First-principles data

compound	symmetry	system	method	remark	result	expt.
Ga4AlN2As3	R3m	+0.5% equibiaxial strain in (0001)	LDA	-	density of states within about 0.2 eV of the Fermi level 0.112 states/eV per atom; energy relative to the unstrained cell 0.482 meV/atom; mean in-plane stress, positive in tension 0.894 GPa	-
RbTaO3	R-3	-	DD-RSH-CAM	-	calculated band gap 7.94 eV	-
La2Rh2Ag	P2/m	-	PBEsol	doubtful: it relaxed to a cell whose proportions differ from the given one's by over 8%	elastic Debye temperature 176.4 K	-
AlLa2Y	I-4m2	-	PBEsol	-	energy of formation -0.15 eV per atom	-
Ca4TeSI2	P2/m	-	optB88-vdW	-	volume 30.7 Å³ per atom	-
BaPbSe2	P6_3/mmc	-	SG4	-	elastic constant C33 80.63 GPa; elastic constant C44 32.96 GPa; Poisson's ratio (Hill average) 0.290; longitudinal speed of sound in a polycrystal 3.359 km/s; transverse speed of sound in a polycrystal 1.826 km/s; elastic Debye temperature 192.3 K	-
Cs2TeS2	Cmc2_1	-	HISS	-	mean electron mass 0.53 electron masses	-
HfNbN2	P-3m1	2:2 superlattice	rVV10	-	volume 11.6 Å³ per atom	-
AgScSnO4	I-4	-	SevenNet-l3i5 (machine-learned potential)	-	elastic constant C44 17.02 GPa; Poisson's ratio (Hill average) 0.387; longitudinal speed of sound in a polycrystal 3.735 km/s; transverse speed of sound in a polycrystal 1.602 km/s; elastic Debye temperature 203.2 K	-
AuS2I	C222_1	-	PBEsol	-	mean electron mass 0.43 electron masses	-
BeZn2S2Te	Imm2	-	PBEsol	-	energy of formation -0.66 eV per atom	-
thortveitite-type Sc2Si2O7	-	+0.5% [001] uniaxial strain	PBEsol	-	static permittivity 10.5	-
alpha-NSe	-	under 0.5 GPa pressure	HSE06+D3(BJ)	-	calculated band gap 2.86 eV	-
CdHg2S2Se	R3m	-	BEEF-vdW	-	shear modulus (Hill average) 12.97 GPa; Young's modulus (Hill average) 35.36 GPa; elastic constant C11 62.16 GPa; elastic constant C12 36.48 GPa; elastic constant C13 29.67 GPa; elastic constant C33 71.44 GPa	-
FeCo2NiN	P4/mmm	fixed FeCo2PdN cell	PBEsol	-	density of states within about 0.2 eV of the Fermi level 1.021 states/eV per atom; spin polarisation near the Fermi level -66.50 %; largest spin moment on one atom 2.423 μB	-
LiYS2	I4_1/amd	-	LDA	-	volume 19.2 Å³ per atom	-
RbCdSbBr3Cl3	P1	+1.6% [100] uniaxial strain	PET-OMat-S+D3(BJ) (machine-learned potential)	-	volume 33.7 Å³ per atom	-
Bi2O2Se	I4/mmm	under 10 GPa pressure	r2SCAN	-	bulk modulus 132 GPa	-
Rb2In2SiGe3O12	P1	on the lattice of K2In2SiGe3O12	HISS+SOC	-	calculated smallest direct gap 5.833 eV	-
B2Cl3I3	P-6	-	r2SCAN+D3(BJ)	doubtful	hole mass (harmonic mean over directions) 1.857 m_e	-
CdHgZn2Te4	P3m1	-	r2SCAN	-	mean electron mass 0.07 electron masses	-
HfNi2Ga	Immm	-	SevenNet-l3i5 (machine-learned potential)	-	highest zone-centre vibration of the computed cell 169.1 cm⁻¹	-
CsRbCdZn2O4	Cm	-	PBEsol	-	lowest optical phonon at the zone centre (negative if imaginary) 36.70 cm⁻¹; mean electronic relative permittivity 4.271; long-wavelength refractive index (mean over directions) 2.067	-
CuInSnS4	I-4	-	optB88-vdW	without LO-TO splitting	top optical phonon 310 cm⁻¹	CuInSnS4 (alloy, Fd-3m): highest zone-centre phonon 353 cm⁻¹ (Raman)
Cd4HgSeTe4	I-4	+2.4% [110] uniaxial strain	PBEsol	-	calculated smallest direct gap 0.250 eV	-
KNaAg2Se2	P-3m1	-	HSE06	-	lattice constant a 4.536 Å; lattice constant c 8.468 Å; density 4.797 g/cm³; mean distance to the nearest neighbour 2.857 Å	-
15R-SiC	-	+0.8% equibiaxial strain in (11-20)	MACE-MPA-0 (machine-learned potential)	-	lowest optical phonon at the zone centre (negative if imaginary) 155.8 cm⁻¹	-
AgAlS2	Pna2_1	-	r2SCAN	-	longest distance from S to its first shell of neighbours 2.581 Å	-
GaGe2Sb	I-42d	under 6 GPa pressure	PBEsol	without LO-TO splitting	top optical phonon 305 cm⁻¹	-
Pt3Ag	Cmmm	-	EAM (force field)	-	volume 15.0 Å³ per atom	Pt3Ag (Pm-3m): volume 14.83 Å³/atom (diffraction)
L12 VRh3	-	-2.4% [001] uniaxial strain	PET-MAD-S 1.6 (machine-learned potential)	-	volume 13.3 Å³ per atom	unstrained VRh3 (Pm-3m): volume 13.66 Å³/atom (diffraction)
Mg2Al2Te4Se	P-3m1	+0.5% [1-100] uniaxial strain	rVV10	-	volume 29.5 Å³ per atom	-